First-principles data

Compound	Symmetry	Case	expt.	Functional	Remark	Result
ordered Hg0.5Zn0.5Te	P3m1	-	-	r²SCAN	-	lowest optical phonon at the zone centre (negative if imaginary) 17.09 cm⁻¹
C3NbTiW	Cm	-	-	GGA-PBEsol	doubtful	electron-phonon coupling constant λ 1.520; electrons' mean free path at 300 K 1.118 nm
ordered Zn0.75Hg0.25Te	R3m	-	-	AM05	-	computed band gap 0.32 eV
Hg6SeTe5	Pmm2	-	-	HSE	-	volume 34.3 Å³/atom
GeMnSr	P4/nmm	+2% uniaxial strain along [001], other dimensions held	unstrained GeMnSr (P4/nmm): ordered moment 3.29 μB (for Mn, at a low temperature, by neutron diffraction)	WC	-	density of states within about 0.2 eV of the Fermi level 0.672 states/eV per atom; spin polarisation near the Fermi level -29.39 %; largest spin moment on one atom 2.223 μB
MgO6RuSn2	C2/m	-	-	MACE-MPA-0 (machine-learned potential)	without LO-TO splitting	highest zone-center phonon frequency 517 cm-1
SbZr3	Pmmn	-	-	GGA-PBEsol	-	formation energy -0.44 eV/atom
ordered Cd0.5Hg0.25Zn0.25Te	R3m	-	-	HSE	-	computed smallest direct gap 1.034 eV
As4Ca3Cd2	C2/m	on the lattice of Ca3Cd2P4	-	PET-OMat-S (machine-learned potential)	without LO-TO splitting	highest zone-center phonon frequency 229 cm-1
BiCuO2	C2/m	-	-	LDA	-	formation energy -0.87 eV/atom
Sc3Sb2Te	P-3m1	-	-	r2SCAN+SOC	-	density of states within about 0.2 eV of the Fermi level 0.376 states/eV per atom
AgHf2In	P4/mmm	-	-	r²SCAN	-	formation energy -0.09 eV/atom
BCHf2	P4/nmm	-	-	GGA-PBEsol	-	volume 12.9 Å³/atom
NaAcPb2SeS3	Immm	-	-	r²SCAN	-	volume 27.7 Å³/atom
F6LaPbRb	P3	-	-	LDA	-	mean electronic relative permittivity 2.941; long-wavelength refractive index (mean over directions) 1.715; birefringence (extraordinary less ordinary index) 0.030
InSSb3Se2Te3	Cm	-	-	rVV10	-	highest zone-centre vibration of the computed cell 192.3 cm⁻¹; energy of mixing from InSb3STe5 and InSb3SSe5 in the Cm structure -9.463 meV/atom